With DD-r²SCANH, we obtain for triclinic S3O8 [P1, No. 1] a calculated band gap of 9.0 eV.
Calculations on rhombohedral CaHgO2 [R-3m, No. 166] with r²SCAN yield a hole mass in the heaviest direction of 2.39 mₑ, a density-of-states mass of the holes of 2.79 mₑ, a holes' distance to the next band at their edge of 0.00 eV, a holes' least distance to the next band, among the states near their edge of 0.00 eV, a ratio of the heavier carrier's mean mass to the lighter one's of 2.35 and a mean mass of the heavier carrier of 1.54 mₑ.
Calculations on trigonal Li2Mg2O(O2)2 [P-3m1, No. 164] with r²SCAN+rVV10 yield a volume of 9 Å³/atom.
Calculations on GaAlSnSb2 [Pnma] with HSE06+D3 yield an energy of formation of -0.1 eV/atom.
Calculations on tetragonal Na2HgSnTe4 [I-4, No. 82] with HSE06 yield a calculated band gap of 1.6 eV.
Calculations on orthorhombic TlAgSe [Pnma, No. 62] with r²SCAN+rVV10 yield a net moment of 0.0 μB/atom.
Calculations on orthorhombic ScSbO4 [Cmmm, No. 65] with r²SCAN, averaged at 300 K yield a mean hole mass of 1.81 mₑ.
Calculations on Li5PS4Br2 [P1] (temperature: 300) with Boltzmann equation in PET-MAD, on a structure that the potential relaxed and DFT didn't yield a mean lattice thermal conductivity at 300 K by the Boltzmann equation in a learned potential of 1.49 W/(m K), a lattice thermal conductivity in its best direction at 300 K by the Boltzmann equation in a learned potential of 1.67 W/(m K), a lattice thermal conductivity in its worst direction at 300 K by the Boltzmann equation in a learned potential of 1.33 W/(m K), a ratio of the best direction's lattice thermal conductivity to the worst's at 300 K by the Boltzmann equation in a learned potential of 1.25, a mean lattice thermal conductivity with one isotope of each element at 300 K by the Boltzmann equation in a learned potential of 1.50 W/(m K) and a mean width of the phonons, as a share of their frequency, at 300 K by the Boltzmann equation in a learned potential of 5.1 %.
With r²SCAN+rVV10, we obtain for tetragonal HfPb9 [P4/mmm, No. 123] a volume of 29 Å³/atom.
Calculations on CaTaO2N [Cc] with r²SCAN+rVV10 yield a density of 7.23 g/cm³, an energy above competing phases of 9 meV/atom and a cohesive energy of 6.93 eV/atom.
Calculations on cubic MgPd2Sn [Fm-3m, No. 225] (pair: Mg Sn) with PET-MAD, in a cluster expansion on structures that the potential relaxed and DFT didn't yield a disordering temperature by a learned potential's cluster expansion of 2150 K, a temperature of full disorder by a learned potential's cluster expansion of 2224 K, a share of antisites at 1000 K by a learned potential's cluster expansion of 0.1 % and an ordering energy by a learned potential's cluster expansion of 77 meV per atom.
With PBEsol, we obtain for tetragonal CaOsSi [P4/nmm, No. 129] a phonon-limited resistivity at 300 K of 46 μΩ cm.
Calculations on tetragonal BaMg2In2 [I4/mmm, No. 139] with r²SCAN, from the optical spectrum yield a plasma energy of the free electrons of 4.59 eV.
With r²SCAN+rVV10, we obtain for trigonal CuAl2Se3Br2 [P-3m1, No. 164] a net moment of 0.0 μB/atom.
Calculations on tetragonal Hf2PdH2 [I4/mmm, No. 139] with r²SCAN yield a volume of 12 Å³/atom.
With r²SCAN, we obtain for cubic Sc3CSb [Pm-3m, No. 221] an energy of formation of -0.9 eV/atom.
Calculations on Sc2O2S [P63/mmc] with r²SCAN+rVV10 yield a volume of 13 Å³/atom. Experiment gives it a volume of 13.43 Å³/atom (diffraction).
Calculations on triclinic TeSe [P1, No. 1] with r²SCAN with independent particles and G0W0's gap, at long wavelengths yield a long-wave birefringence by independent particles of 0.825 and a long-wave refractive index by independent particles of 4.12. Experimentally, TeSe (phase not stated) has a refractive index of 2.8 (film, at 550 nm).
Calculations on tetragonal NaZnP [P4/nmm, No. 129] with r²SCAN, with polar phonons by Feynman's polaron yield a mass of the electrons' large polaron of 0.305 mₑ.
With r²SCAN, we obtain for Li2Cu2ZrS4 [C2/m] (remark: without LO-TO splitting) a top optical phonon of 341 cm-1.
Calculations on LiCuI2 [I-42d] with r²SCAN yield a volume of 30 Å³/atom.
With r²SCAN+rVV10, we obtain for Zr2As3Se [P4mm] a density of 6.96 g/cm³, an energy above competing phases of 33 meV/atom, a cohesive energy of 5.09 eV/atom and a states at Fermi level of 0.20 per eV per atom.
With a learned potential, which relaxed it where DFT didn't, we obtain for Ag3S8 [R-3] a volume, as a learned potential alone relaxes it of 19.71 Å³ per atom, a formation energy, as a learned potential alone relaxes it of 0.115 eV per atom and an energy above rivals, as a learned potential alone relaxes it of 145 meV per atom.
Calculations on LaNi2P2 [I4/mmm] with r²SCAN yield an energy of formation of -1.1 eV/atom.
Calculations on trigonal BaSr2GeBr2 [P-3m1, No. 164] with an independent-particle absorption spectrum (r²SCAN+rVV10, shifted to HSE06's gap) yield a birefringence at 589 nm of 0.152, a refractive index at 589 nm of 3.00 and a calculated height of the onset of absorption above the band gap of 0.16 eV.
Calculations on orthorhombic cesium metavanadate (CsVO3) [Pbcm, No. 57] with r²SCAN (remark: without LO-TO splitting) yield a top optical phonon of 986 cm-1.
Calculations on orthorhombic ScCoP [Pnma, No. 62] with r²SCAN yield a root-mean-square Fermi velocity of 2.18 10⁵ m/s.
Calculations on hexagonal LuMg2B6 [P6/mmm, No. 191] with r²SCAN yield a width of the hyperbolic range of photon energy of 0.00 eV, a chroma C* of 5, a lightness L* of 73, a redness a* of 0.00, a yellowness b* of 5 and a least plasma energy over polarisations of 3.74 eV.
With r²SCAN, we obtain for tetragonal lutetium phosphate (LuPO4) [I-42m, No. 121] an energy of formation of -3.2 eV/atom. Experiment gives LuPO4 (I41/amd) a formation enthalpy of -1956 kJ/mol (powder, 298.15 K, oxide-melt solution calorimetry).
Calculations on orthorhombic LaBi3O4Cl4 [Amm2, No. 38] with HSE06 yield an electronic permittivity of 4.74, a lowest optical vibration at Γ of 53 cm⁻¹ and a highest vibration at Γ, with the longitudinal shift of 555 cm⁻¹.
With r²SCAN, we obtain for hexagonal Lu2IrSiTe [P63/mmc, No. 194] an energy of formation of -1.3 eV/atom.
With r²SCAN, we obtain for cubic NaCuSb [F-43m, No. 216] a ratio of the second-greatest to the greatest of the three principal plasma energies of 1.